Calculated properties

Compound	Symmetry	Case	observed	Theory	Cell volume per atom [A^3/atom]
27R-carborundum	R3m, No. 160	-1.5% uniaxial deformation along [1-100]	unstrained SiC (27-layer polytype, R3m): volume = 10.34 Å³/atom (diffraction)	DFT (PBE)	10.4
ordered Ga0.75Al0.25N	Cm, No. 8	-	-	GFN1-xTB (tight binding)	12.8
Mg2Zn3O5	R3m	at 8 GPa	-	rigid-ion Morse (force field)	11.3
Ga2Al2GeO8	C2/m, No. 12	-	-	DFT (PBEsol)	10.6
Zr3Si3N8	R3, No. 146	-1% uniaxial deformation along [0001]	-	DFT (PBE)	12.0
Pb3Zr2O7	I4/mmm, No. 139	pressure: 12 GPa	-	DFT (PBEsol)	13.9
bcc platinum	-	-	Pt (Fm-3m): volume = 15.08 Å³/atom (diffraction)	MS2	15.1
ordered In0.5Ga0.5Sb	P3m1, No. 156	-1.2% uniaxial deformation along [11-20]	-	DFT (PBEsol)	31.2
W3SnSe5Te3	Pm, No. 6	-3% uniaxial deformation along [010]	-	PBE+D3(BJ)	22.7
ScInSe3	I-4m2, No. 119	(001) biaxial strain, ε = +3%	-	PET-OMAD-S (machine-learned potential)	27.0
Pb3CdSn2S6	Cmmm, No. 65	-	-	MACE-MPA-0 (machine-learned potential)	25.5
diamond (carbon)	-	+1.5% uniaxial deformation along [001]	unstrained C (Fd-3m): volume = 5.67 Å³/atom (303 K, diffraction)	DFT (PBEsol)	5.7
KNaO	F-43m	at 20 GPa	-	DFT (PBE)	14.0
ZnGeSi2N4	I-4, No. 82	pressure: 6 GPa	-	DFT (PBEsol)	10.8
Sc2InGaSe6	R3	-	-	SevenNet-0 (machine-learned potential)	24.7
BaTaO3	Pm-3m	-3% biaxial strain in the (001) plane	-	DFT (PBEsol)	13.0
ordered Ga0.5Al0.5P	P-4m2, No. 115	-	-	rVV10	21.0
V17MnGa2Ge4	Pmm2	-	-	DFT (PBE)	13.4
TiSiO4	P-6m2	-	-	DFT-LDA	20.1
MgZnAl4O8	F-43m, No. 216	pressure: 10 GPa	-	DFT (PBE)	9.3
Zr4Pt3NiGe4	R3m	-	-	r2SCAN meta-GGA	18.9
potassium fluoride	Fm-3m, No. 225	-	volume = 19.11 Å³/atom (diffraction)	PBEsol+D3(BJ)	17.8
CdSn3S3Te	Pmm2	-	-	PET-OMat-S (machine-learned potential)	26.3
TaW7	P2/m, No. 10	-0.75% uniaxial deformation along [001]	-	PET-OMat-S (machine-learned potential)	16.3
CsLiTa2O6	Fm-3m, No. 225	pressure: 2.5 GPa	-	DFT (PBEsol)	12.9
ordered GeS0.5Se0.5	R-3m, No. 166	-	-	DFT (PBEsol)	20.2
LiAg3Rh2O6	C2/m, No. 12	+1.5% uniaxial deformation along [001]	-	MACE-MPA-0 (machine-learned potential)	12.9
Ga2SbBi	R3m, No. 160	-	-	DFT (PBEsol)	30.1
Pd3Ni3GeSi2	Pm, No. 6	-	-	DFT (PBEsol)	12.7
Sr2InTaO6	C2/m, No. 12	(100) biaxial strain, ε = +2%	unstrained Sr2InTaO6 (C2/m): volume = 13.61 Å³/atom (diffraction)	DFT (PBE)	14.2
Ba2CuO2Te	P4/mmm, No. 123	+1% uniaxial deformation along [001]	-	rev-vdW-DF2	22.9
Ge2BiSbTe5	R3m, No. 160	-	-	rev-vdW-DF2	31.3